Computed values

trigonal MgHg3S2Se2 [P3m1] | DFT-LDA | ΔH_f -0.5 eV per atom
monoclinic ordered Sn0.125Si0.875C [Pm] | DFT (PBEsol) | ΔH_f -0.1 eV per atom
trigonal tin nitride (Sn3N4) [P31c] | DFT (PBEsol) | ΔH_f 0.2 eV per atom
orthorhombic WMo3S6Te2 [Imm2] | optB86b-vdW (remark: doubtful: it includes the strain energy of another functional's geometry) | ΔH_f -0.8 eV per atom
ZnSe [Fm-3m] | PET-OMat-S (machine-learned potential) (remark: doubtful: it includes the strain energy of another functional's geometry) | ΔH_f -0.4 eV per atom [observed: ZnSe (F-43m): formation enthalpy -163 kJ/mol (298 K)]
Ag2CdPb [F-43m] | revPBE | ΔH_f 0.1 eV per atom
wurtzite lithium chloride | PBE+D3 (remark: doubtful: it includes the strain energy of another functional's geometry) | ΔH_f -2.0 eV per atom [observed: LiCl (Fm-3m): formation enthalpy -408.5 kJ/mol (compiled standard enthalpy)]
cubic PtCu [Pm-3m] | DFT (PBE) | ΔH_f -0.1 eV per atom
orthorhombic PbSnSSe [Pmm2] | DFT (PBE) | ΔH_f -0.5 eV per atom
cubic LaGa6 [Pm-3m] | r2SCAN+rVV10 | ΔH_f 0.2 eV per atom
rhombohedral PbTi2HfO6 [R32] | DFT (PBE) | ΔH_f -2.5 eV per atom
cubic rhenium ditelluride (ReTe2) [Pa-3] | MACE-MPA-0 (machine-learned potential) (remark: doubtful: it includes the strain energy of another functional's geometry) | ΔH_f 0.2 eV per atom
trigonal Sr6Cr5PtO18 [P3m1] | PBE+U | ΔH_f -2.5 eV per atom
Ru2Co5Ge2Si2 [P3m1] | MACE-MPA-0 (machine-learned potential) | ΔH_f -0.2 eV per atom
monoclinic ordered Sn0.5Si0.5O2 [P2] | r2SCAN meta-GGA (remark: doubtful: it includes the strain energy of another functional's geometry) | ΔH_f -2.2 eV per atom
orthorhombic RhCo3 [Cmc21] | SevenNet-0 (machine-learned potential) | ΔH_f 0.0 eV per atom
rhombohedral TaV2MoO6 [R3] | WC (remark: doubtful: it includes the strain energy of another functional's geometry) | ΔH_f -2.2 eV per atom
Ba3ZrTi2O9 [Amm2] | DFT (PBEsol) (remark: doubtful: it includes the strain energy of another functional's geometry) | ΔH_f -3.2 eV per atom
tetragonal Gd2La5Pt16 [I-42m] | PBE+U | ΔH_f -1.1 eV per atom
A15 niobium-germanium | DFT (PBE) | ΔH_f -0.3 eV per atom
hexagonal NbMo2PtS8 [P-6m2] | PET-OMat-S (machine-learned potential) (remark: doubtful: it includes the strain energy of another functional's geometry) | ΔH_f -0.6 eV per atom
PdPtS2 [P-3m1] | DFT (PBE) | ΔH_f -0.1 eV per atom
LaAgOSe [I41md] | SevenNet-0 (machine-learned potential) | ΔH_f -1.7 eV per atom
monoclinic MgCd2SeTe2 [Cm] | MACE-MPA-0+D3(BJ) (machine-learned potential) | ΔH_f -0.6 eV per atom